First-principles data

compound	space group	theory	calculated smallest valence-to-conduction band gap at the same k-point [eV]	lab value
ordered In₀.₈Al₀.₂P	I4̄m2	HSE	1.782	In0.8Al0.2P (P63mc): band gap 1.8 eV (nanostructure, 300 K, broad cathodoluminescence peak assigned to the shell)